Simulation summary

Crystal & Space group & Case & Functional & Remark & V/N [Å³/atom] & observed \\
\hline
WMn2Ge & P4/mmm & +2.25% biaxial strain in the (001) plane & SCAN & - & 13 & - \\
orthorhombic La$_2$Ag$_3$Pd & Pmm2 & - & r2SCAN & - & 24 & - \\
triclinic C$_{48}$H$_{26}$N$_{20}$ & P$\bar{1}$ & at 4.5 gigapascals & r2SCAN+D3(BJ) & - & 9 & C48H26N20 (P-1) at ambient pressure: volume = 10.90 Å³/atom (200 K, diffraction) \\
monoclinic Cu$_2$GeS$_3$ & - & - & HSE06 & - & 19 & - \\
delta′-Ti$_2$N & I4$_1$/amd & biaxial ε$_∥$ = +2.25%, (110) plane & PBEsol & - & 13 & unstrained Ti2N (I41/amd): volume = 12.58 Å³/atom (diffraction) \\
hexagonal Mg$_7$Ga & P$\bar{6}$m2 & - & HSE06 & - & 22 & - \\
trigonal Mg$_3$Zn$_3$SeTe$_5$ & P3m1 & - & PET-MAD-S 1.6 (machine-learned potential) & - & 30 & - \\
monoclinic Zr$_2$NiS$_4$ & Cm & - & GFN1-xTB (tight binding) & doubtful: it relaxed to a cell whose proportions differ from the given one's by over 8% & 21 & - \\
monoclinic YAu$_2$Cu$_3$O$_6$ & C2/m & - & r2SCAN & - & 15 & - \\
PbRhF6 & R-3m & - & r2SCAN & - & 13 & - \\
hexagonal KCuH$_3$ & P6$_3$/mmc & - & PBEsol & - & 13 & - \\
trigonal In$_3$As$_2$Sb & P$\bar{3}$m1 & - & r2SCAN & - & 25 & - \\
tetragonal LuBiO$_4$ & I4$_1$/a & - & MACE-MPA-0 (machine-learned potential) & - & 13 & - \\
cubic Sc$_3$BiO & Pm$\bar{3}$m & - & vdW-DF2 & - & 20 & - \\
BaGe$_{2}$PdSi & I4mm & ε$_{biax}$ = +0.75% in the (001) plane & PBEsol & - & 21 & - \\
orthorhombic Sn$_2$Ge$_3$Se$_5$ & Immm & - & vdW-DF2 & - & 28 & - \\
L12 FePt$_3$ & - & biaxial ε$_∥$ = -0.8%, (001) plane & PBEsol & not the ground state & 14 & unstrained FePt3 (Pm-3m): volume = 14.42 Å³/atom (diffraction) \\
tetragonal WCu$_2$Al & P4/mmm & - & r2SCAN & - & 13 & - \\
hexagonal V$_2$CS & P6$_3$/mmc & - & PET-MAD-S 1.6 (machine-learned potential) & - & 11 & - \\
triclinic C$_6$H$_{16}$Cu$_2$N$_2$O$_{12}$ & P$\bar{1}$ & at 1.5 gigapascals & HSE06+D3(BJ) & - & 9 & C6H16Cu2N2O12 (P-1) at ambient pressure: volume = 9.22 Å³/atom (293 K, diffraction) \\
monoclinic TaPtS$_4$ & P2/m & - & r2SCAN+rVV10 & - & 20 & - \\
HfRhP & Pnma & - & HSE03 & - & 15 & - \\
Au2Ag6Bi & Immm & - & MACE-MPA-0 (machine-learned potential) & - & 19 & - \\
monoclinic SnC$_2$O$_4$ & C2/c & - & rev-vdW-DF2 & - & 14 & - \\